[an optimally tuned hybrid (PBE-based, with a spin-orbit correction)] Zr3TiO8 (space group I-42m): excess of the minimum direct energy gap over Eg as predicted by the optimally tuned hybrid = 0.07 eV
[HSEsol] Mg4CdTe5 (space group I-4): electronic dielectric constant = 5.39, min. optical phonon freq. (Γ point) = 52 1/cm, maximum zone-center phonon frequency with LO-TO splitting = 287 1/cm
[revTPSS] MnFe2Co3 (space group P4/mmm): formation energy per atom = -0.10 eV atom⁻¹
[r²SCAN] Pr2Ni3Ge5 (space group Ibam), (010) surface, no spin: electron work function = 4.10 eV
[phonons at Γ and the response to a field (r²SCAN+rVV10)] defect chalcopyrite HgGa2Te4 (space group I-4): low-frequency dielectric constant used as input to AMSET = 13.8, effective phonon energy for polar optical scattering = 15 meV
[r²SCAN] Ba4ZrNb9O18 (space group I4/mmm): a* − b* = -14.5
[Boltzmann equation in r²SCAN+U+rVV10] molybdenum(III) iodide (MoI3) (space group P63/mcm): κC/(κP + κC) at T = 300 K (r2SCAN+U phonon BTE) = 2.38 %, mean phonon Γ/ω at 300 K (r2SCAN+U BTE) = 1.36 %
[rev-vdW-DF2] Zr3Si2 (space group P4/mbm): volume per atom = 18.5 Å^3/atom
[r²SCAN] BaSrLuBiO6 (space group Pc), (010) surface: surface energy per unit area = 1.24 J/m²
[r²SCAN] Sc7NCl12 (space group R-3), (10-10) face: surface energy per unit area = 0.20 J/m²
[r²SCAN] SrBON (space group P21/c), (10-2) face: ionisation energy = 4.40 eV
[r²SCAN] Ca2Ni2In (space group C2/c): volume per atom = 20.8 Å^3/atom
[r²SCAN] Na2Pd6P (space group Fm-3m): formation energy per atom = -0.40 eV atom⁻¹
[r²SCAN] LaSc2S4 (space group Pnma): magnetization M = 0.00 μ_B/atom
[r²SCAN] KCdGeAs2 (space group P-1): volume per atom = 26.7 Å^3/atom [measured: volume 26.13 Å³/atom (173 K, diffraction)]
[r²SCAN] Sr2Pb3O8 (space group C2/m), (111) face: surface energy per unit area = 0.85 J/m²